DFT results

With r2SCAN meta-GGA, we obtain for Ga2B2O6 in P1 a cell volume per atom of 14 A^3/atom. In experiments on Ga2B2O6 (R-3c), the volume is 8.53 Å³/atom (100 K, diffraction). Calculations on Tl2As in P-62m with DFT (PBEsol) yield a volumetric mass density of 10.09 g/cc and a DOS(EF) of 0.49 per eV per atom. Calculations on Ca2AlSbO6 in P21/c (element: Sb) with r²SCAN, harmonic yield a min. optical phonon freq. at Γ (DFT-r2SCAN, neg. if imag.) of 132 1/cm, a highest Γ-point phonon frequency without LO-TO splitting (r2SCAN) of 782 1/cm, a lowest phonon frequency at cell-doubling wave vectors from r2SCAN (negative values denote imaginary modes) of 97 1/cm, a largest imaginary phonon frequency (r2SCAN, given as negative, 0 if none) of 0 1/cm, a max. phonon freq. (r2SCAN) of 791 1/cm and a mean vibrational frequency from the r²SCAN functional of 378 1/cm. Calculations on CuPb4RbTe5 in I-4 with r2SCAN meta-GGA yield a magnetization M of 0.0 Bohr magnetons per atom. With r2SCAN meta-GGA, we obtain for AlSc3N in Pm-3m an electrical resistivity at 300 K of 23 μΩ-cm. Experiment gives AlSc3N (Pm-3m) a resistivity of 41.2 μΩ cm (single crystal, film, 295 K). With r2SCAN meta-GGA, we obtain for MgHoO3 in Pnma a cell volume per atom of 11 A^3/atom. Calculations on AgLuS2 in I41md with r²SCAN, of the electrons alone, at long wavelengths yield a Δn of 0.133 and a refractive index (RI) of 2.660. With r²SCAN with independent particles and HSE06's gap, we obtain for alpha-AlLiO2 in R-3m (gap: HSE06, wavelength: 589, thickness: 500) an ion-clamped dielectric constant within the independent-particle approximation (IPA) of 2.80. Calculations on ordered K0.5Na0.5BeP in P-3m1 (temperature: 300) with Boltzmann equation in PET-MAD, on a structure that the potential relaxed and DFT didn't yield a directionally averaged lattice contribution to the thermal conductivity at 300 K (MLFF + BTE) of 14.47 W/(m·K), a BTE-calculated κ_latt in the direction of easiest heat flow at 300 K (ML interatomic potential) of 19.77 W/(m·K), a smallest eigenvalue of κ_lat (ML potential, phonon BTE, T = 300 K) of 3.89 W/(m·K), a highest-to-lowest directional ratio of lattice thermal conductivity κl at 300 K obtained by solving the BTE with a machine learning potential (MLP) of 5.08, an orientation-averaged phonon thermal conductivity at 300 K excluding phonon-isotope scattering (BTE with MLIP force constants) of 14.60 W/(m·K) and a mean ratio of phonon linewidth to phonon frequency at 300 K from the Boltzmann equation with MLIP force constants of 0.8 %. Calculations on HgIn2S4 in Fd-3m with Pollmann-Büttner model on r²SCAN, with the ions' screening, across the indirect gap yield a binding energy of the indirect exciton with lattice screening of 0.0039 eV. With r2SCAN meta-GGA, we obtain for Zn3Sb4O6F6 in I-43m a volumetric mass density of 5.45 g/cc, a decomposition energy ΔEd (compound minus competing phases) of -12 meV/atom and a cohesion energy of 3.92 eV per atom. With r²SCAN, from the Fermi surface, we obtain for Fe2PdCu in I4/mmm a directionally averaged Drude plasma energy of 6.84 eV. With HSE06 hybrid DFT, we obtain for SnKBr3 in R3c a computed VBM–CBM gap of 2.7 eV. Calculations on Sr2GaGeP in P21/m with r²SCAN+rVV10 yield a cell volume per atom of 28 A^3/atom. Calculations on Al2VO8P in C2 with r2SCAN meta-GGA yield a volumetric mass density of 2.25 g/cc, a decomposition energy ΔEd (compound minus competing phases) of 31 meV/atom and a cohesion energy of 5.99 eV per atom. With r2SCAN meta-GGA, we obtain for CsF3 in R-3m a volumetric mass density of 4.09 g/cc, a decomposition energy ΔEd (compound minus competing phases) of -31 meV/atom and a cohesion energy of 2.41 eV per atom. Calculations on CdLuCsTe3 in Cmcm with r2SCAN meta-GGA yield a cell volume per atom of 38 A^3/atom. When CdLuCsTe3 (Cmcm) is measured, the volume is 36.40 Å³/atom (293 K, diffraction). With r²SCAN+rVV10, we obtain for MnRbAs in P4/nmm (remark: or more) a highest hole effective mass in any crystal direction of 50 m_0. Calculations on PbTl2Ca in P3121 with r²SCAN, from the optical spectrum yield an intraband plasma energy ħω_p of 5.34 eV. Calculations on Ag2RuMgSc in I4mm with r2SCAN meta-GGA yield a computed VBM–CBM gap of 0.0 eV. With HSE06 hybrid DFT, we obtain for CoLiF4 in Cmmm a max. atomic moment of 3.15 μ_B, a saturation magnetization of 0.00 T and a min(E_non-FM) − EFM of -2 meV per magnetic atom. Experimentally, CoLiF4 (P21/c) has an ordered moment of 3.62 μB (for Co, at 2 K, by neutron diffraction, on a powder). Calculations on In4MgLi in P4/mmm (wavelength: 300, thickness: 10) with PBE, for the best-conducting or the mean polarisation yield an energy ħω_pl of the lowest plasma resonance (highest-conductivity or mean polarisation) of 10.91 eV. Calculations on NaBaTeCl in P4/nmm with HSE06 hybrid DFT yield a computed direct band gap of 3.55 eV. Calculations on tetragonal Pt2Si with r2SCAN meta-GGA yield an ω_log (r2SCAN) of 11.9 meV and an electron–phonon coupling constant times mean square phonon energy of 114 meV². With r²SCAN's bands with HSE06's correction to the gap (with spin-orbit coupling), we obtain for CdUO4 in Cmmm (temperature: 600, doping: 20) a computed band gap (+) or band overlap (−) with spin–orbit coupling of 3.58 eV. Calculations on AlErO3 perovskite with HSE06 hybrid DFT (remark: 4f levels left out) yield a computed direct band gap of 7.80 eV. With PET-MAD, harmonic (on a structure that the potential relaxed and DFT didn't), we obtain for RbHg4Tl3 in P4/mmm (element: Rb) a MLIP-predicted lowest ω_opt(Γ) (< 0 if imaginary) of -16 1/cm, a highest Γ-point phonon frequency without LO-TO splitting (machine-learning potential) of 94 1/cm, a lowest cell-doubling zone-boundary phonon frequency (MLIP, imaginary modes shown as negative) of -28 1/cm, a largest imaginary phonon frequency from a machine-learning potential (given as negative, 0 if none) of -28 1/cm and a maximum phonon frequency (machine-learning potential) of 94 1/cm. With r²SCAN+rVV10, we obtain for NbNa3O4 in C2/m a cell volume per atom of 12 A^3/atom. Measurements on it find a volume of 12.16 Å³/atom (20 K, diffraction). Calculations on CuF3 in R-3c with DFT-LDA yield a magnetization M of 0.0 Bohr magnetons per atom. With r²SCAN+D4, we obtain for LiTeCl2 in R-3m a volumetric mass density of 3.43 g/cc. Calculations on Rb2Pt3S4 in Fmmm with r²SCAN+rVV10 with independent particles and HSE06's gap, at 589 nm yield a double refraction at 589 nm (if that is longer than the direct-gap wavelength) of 0.074 and a refractive index n at 589 nm (below the direct band gap) of 2.72. Calculations on tetragonal AuCsI3 perovskite with r²SCAN+rVV10 (remark: or more) yield an electron effective mass in the heaviest direction of 50 m_0 and a highest conduction- or valence-band effective mass m* in any direction of 50 m_0.